DFT results

monoclinic TaMoO5 (space group C2/c) was studied in DFT-HSE06, where its max abs(m) in Mo atomic spheres equals 0.52 μB.
orthorhombic V4O9 (space group Cmmm) was studied in DFT-HSE06, where its max abs(m) in V atomic spheres equals 0.79 μB and its max abs(m) in O atomic spheres equals 0.11 μB.
K2FeSnCl6 (space group P-1) was studied in DFT-HSE06, where its max abs(m) in Fe atomic spheres equals 3.59 μB.
Na2Fe(HPO3)2 (space group Pnma) was studied in DFT-HSE06, where its max abs(m) in Fe atomic spheres equals 3.50 μB.
FePO4 (space group P21/c) was studied in DFT-HSE06, where its max abs(m) in Fe atomic spheres equals 3.89 μB and its max abs(m) in O atomic spheres equals 0.11 μB. Experiment gives FePO4 (Pnma) an ordered moment of 4.15 μB (for Fe, at 2 K, by neutron diffraction, on a powder).
trigonal Cs3Na2LaF9 (space group P-3m1) was studied in DFT-HSE06, where its max abs(m) in F atomic spheres equals 0.34 μB.
ZnNiTi(PO4)3 (space group R3c) was studied in DFT-HSE06, where its max abs(m) in Ni atomic spheres equals 1.06 μB.
Within DFT-HSE06, monoclinic SrOsO3 (space group C2/m) is found to have a max abs(m) in Os atomic spheres of 0.60 μB and a max abs(m) in O atomic spheres of 0.15 μB.